Calculated properties

At the mBEEF level, Sr2ZnPbS4 (P2/m) shows a volume of 26 Å³/atom.

At the DFT (r2SCAN) level, Al2B4AsP3Sb2 (Cm, No. 8) shows a volume of 17 Å³/atom.

At the DFT (r2SCAN) level, ScNiGa5 (P4/mmm) shows a volume of 16 Å³/atom.

As measured, CClN (Pmmn) has a volume of 21.63 Å³/atom (diffraction). According to PET-OMAD-S+D3(BJ) (machine-learned potential), CClN (Pmmn, No. 59) has a volume of 19 Å³/atom.

According to DFT (r2SCAN), Rb2CsKAg4S4 (C2/m, No. 12) has a volume of 27 Å³/atom.

At the DFT (r2SCAN) level, Ag2In (Cmcm, No. 63) (+0.75% biaxial strain in the (001) plane) shows a volume of 19 Å³/atom.

At the WC level, CaZn2WO6 (R3) shows a volume of 12 Å³/atom.

According to r2SCAN+D3(BJ), GaBAs2 (R3m) (at 7.5 GPa) has a volume of 17 Å³/atom.

According to hybrid DFT (HSE06), MgMnCo2 (P4/mmm, No. 123) (-1.5% biaxial strain in the (001) plane) (remark: doubtful: it relaxed to a cell whose proportions differ from the given one's by over 8%) has a volume of 15 Å³/atom.

According to HSEsol, Ga2PSb (Cm) has a volume of 24 Å³/atom.

At the PBEsol0+SOC level, Ba2SrCaSe4 (Cmmm, No. 65) shows a volume of 32 Å³/atom.

According to PET-OMat-S (machine-learned potential), Na4CuNCl2 (Immm, No. 71) has a volume of 22 Å³/atom.

At the SevenNet-0 (machine-learned potential) level, NaAsCO (R-3, No. 148) shows a volume of 19 Å³/atom.

In experiments on SiO2 (P3221) at ambient pressure, the volume is 12.58 Å³/atom (298 K, diffraction). At the HSE06+D3 level, silicon(IV) oxide (SiO2) (Ibam, No. 72) (at 6 GPa) shows a volume of 11 Å³/atom.

At the vdW-DF3-opt1 level, AgSn (Pmma, No. 51) shows a volume of 21 Å³/atom.

At the HISS level, ZrTiGe (P4/nmm) shows a volume of 18 Å³/atom.

According to DFT (r2SCAN), ErFe2Si2 (I4/mmm, No. 139) (+2% biaxial strain in the (001) plane) (remark: doubtful) has a volume of 15 Å³/atom.

When unstrained MgGeO3 (R-3) is measured, the volume is 9.67 Å³/atom (diffraction). At the DFT (r2SCAN) level, ilmenite-type magnesium metagermanate (R-3, No. 148) (+1.5% biaxial strain in the (10-10) plane) shows a volume of 10 Å³/atom.

At the DFT (PBEsol) level, ZnYScAl (F-43m) shows a volume of 20 Å³/atom.

According to PET-MAD-S 1.6 (machine-learned potential), InGa2PSb2 (Cm, No. 8) has a volume of 28 Å³/atom.

According to DFT (PBEsol), InAlP2 (P-4m2, No. 115) (+0.5% biaxial strain in the (110) plane) has a volume of 23 Å³/atom.

At the PET-OMAD-S (machine-learned potential) level, TiMoN (Pmn21, No. 31) shows a volume of 12 Å³/atom.

At the hybrid DFT (HSE06) level, MnCoRuSn (Pmmm, No. 47) shows a volume of 15 Å³/atom.

At the DFT (r2SCAN) level, MnIr3 (P4/mmm) (+1.5% biaxial strain in the (110) plane) (remark: not the ground state) shows a volume of 14 Å³/atom.